1. HfMoTa<sub>2</sub>O<sub>8</sub> (space group No. 10), m/n superlattice, m = 2, n = 2: rev-vdW-DF2 formation energy -2.64 eV per atom
2. hübnerite (MnWO4): DFT-r2SCAN (remark: not the ground state) net magnetic moment 0.83 μB per atom
3. RbCuC<sub>2</sub> (space group No. 131): DFT-HSE06 volume 26.0 Å³ per atom [experiment: volume = 25.13 Å³/atom (diffraction)]
4. Mn2Fe4SiGe (space group P4/mmm), 2 + 2 superlattice: DFT-PBEsol net magnetic moment 1.43 μB per atom
5. SrY<sub>2</sub>Se<sub>4</sub> (space group No. 10): DFT-HSE06 lattice constant a 7.044 Å, lattice constant b 4.175 Å, lattice constant c 7.558 Å, density 4.551 g/cm³, mean distance to the nearest neighbour 2.878 Å, β of the conventional cell 107.4 ° [experiment: SrY2Se4 (CaFe2O4 type, Pnma): density = 5 g/cm³ (X-ray density)]
6. AlAg (space group No. 164), m/n superlattice, m = 2, n = 2: rSCAN density of states within about 0.4 eV of the Fermi level 0.268 states/eV per atom
7. Ca<sub>2</sub>MgGa<sub>7</sub> (space group No. 115): DFT-r2SCAN volume 20.2 Å³ per atom
8. AgAuCu<sub>4</sub> (space group No. 12), m/n superlattice, m = 2, n = 2: DFT-PBEsol volume 13.4 Å³ per atom
9. TaTiMn<sub>4</sub>B<sub>2</sub> (space group No. 12), m/n superlattice, m = 2, n = 2: DFT-PBEsol density of states within about 0.4 eV of the Fermi level 0.838 states/eV per atom, spin polarisation near the Fermi level 0.89 %, largest spin moment on one atom 0.361 μB
10. Ag<sub>4</sub>PtAu (space group No. 164), m/n superlattice, m = 4, n = 4: DFT-r2SCAN density 13.53 g/cm³, mean distance to the nearest neighbour 2.860 Å, lattice constant a 2.860 Å, lattice constant c 57.07 Å, mean distance from Au to its 12 nearest neighbours 2.897 Å, mean distance from Pt to its 12 nearest neighbours 2.863 Å
11. zincblende SiC: GFN1-xTB (tight binding) volume 11.3 Å³ per atom [experiment: volume = 10.35 Å³/atom (diffraction)]
12. Pb<sub>2</sub>SeS (space group No. 123), m/n superlattice, m = 1, n = 1: DFT-PBEsol density 8.053 g/cm³, mean distance to the nearest neighbour 3.002 Å, lattice constant a 4.248 Å, lattice constant c 6.004 Å, mean distance from Se to its 6 nearest neighbours 3.003 Å, mean distance from S to its 6 nearest neighbours 3.003 Å
13. CsTlNiSe<sub>2</sub> (space group No. 44): DFT-r2SCAN formation energy -0.66 eV per atom
14. Zn2Ga2O5 (space group R3m): DFT-r2SCAN density 5.894 g/cm³, mean distance to the nearest neighbour 1.949 Å, lattice constant a 3.186 Å, lattice constant c 33.68 Å, mean distance from Zn to its 4 nearest neighbours 1.965 Å
15. Ni<sub>3</sub>C (space group No. 167): DFT-PBEsol (remark: doubtful: the average over energy may be far from the value at the Fermi level itself, and can even change the other way) density of states within about 0.4 eV of the Fermi level 0.616 states/eV per atom
16. TaMoVCrC<sub>2</sub> (space group No. 6), m/n superlattice, m = 2, n = 2: DFT-r2SCAN mean distance from Cr to its 3 nearest neighbours 2.002 Å, mean distance from V to its 3 nearest neighbours 2.049 Å
17. RhAuCd<sub>2</sub>In<sub>2</sub> (space group No. 99), m/n superlattice, m = 1, n = 1: DFT-HSE06 density of states within about 0.4 eV of the Fermi level 0.424 states/eV per atom
18. TiNi<sub>2</sub>Pt<sub>2</sub> (space group No. 10), m/n superlattice, m = 1, n = 1: DFT (LDA) calculated band gap 0.00 eV
19. ZrTaSiGe<sub>3</sub> (space group No. 25), m/n superlattice, m = 1, n = 1: DFT-PBEsol calculated band gap 0.00 eV
20. ordered SrYAgSe0.5S0.5Te2 (space group Amm2): DFT-PBEsol formation energy -1.34 eV per atom
21. Ti3Al (space group P63/mmc): HISS+SOC calculated band gap 0.00 eV [experiment: band gap = 0 eV (metallic, no gap)]
22. Ga<sub>2</sub>Te<sub>3</sub> (space group No. 109): DFT-r2SCAN hole mass (harmonic mean over directions) 0.347 m_e, median energy of the optical transitions 4.494 eV [experiment: Ga2Te3 (α, cubic, F-43m): hole mass = 0.23 m_e]
23. Zr<sub>4</sub>FeCo (space group No. 97): DFT-r2SCAN density 7.175 g/cm³, mean distance to the nearest neighbour 2.702 Å, lattice constant a 6.257 Å, lattice constant c 5.671 Å, mean distance from Zr to its 15 nearest neighbours 3.176 Å
24. Hf<sub>2</sub>IrPdSi<sub>2</sub> (space group No. 14), m/n superlattice, m = 2, n = 2: HISS volume 15.7 Å³ per atom
25. CoMoAs<sub>2</sub> (space group No. 194): DFT-PBEsol calculated band gap 0.00 eV
26. Sr<sub>2</sub>H<sub>2</sub>O<sub>2</sub>ClBr (space group No. 156): DFT-HSE06 onset of strong absorption (10 per μm) 6.919 eV, reflectance at 589 nm 6.549 %, refractive index at 589 nm 1.688, extinction coefficient at 589 nm 0.000, refractive index at 193 nm 2.037, extinction coefficient at 193 nm 0.050
27. MnNiN (space group No. 18), m/n superlattice, m = 2, n = 2: DFT-PBEsol volume 9.2 Å³ per atom
28. Mn<sub>2</sub>CoNiSi<sub>2</sub> (space group No. 14), m/n superlattice, m = 2, n = 2: DFT-HSE06 (remark: doubtful: it includes the strain energy of another functional's geometry) formation energy -0.32 eV per atom
29. InBiTeSe (space group No. 156), m/n superlattice, m = 3, n = 3: DFT-r2SCAN formation energy -0.35 eV per atom
30. Fe<sub>4</sub>PtNi (space group No. 191): r²SCAN-L (remark: doubtful: it includes the strain energy of another functional's geometry) formation energy 0.09 eV per atom
31. K<sub>2</sub>Rh<sub>2</sub>SeS<sub>3</sub> (space group No. 8): DFT-r2SCAN volume 20.9 Å³ per atom
32. galena (PbS) (space group No. 225): DFT-r2SCAN lattice constant a 5.975 Å, density 7.450 g/cm³, mean distance to the nearest neighbour 2.988 Å, mean distance from S to its 6 nearest neighbours 2.988 Å [experiment: a = 5.936 Å (galena), density = 7.5 g/cm³ (cubic)]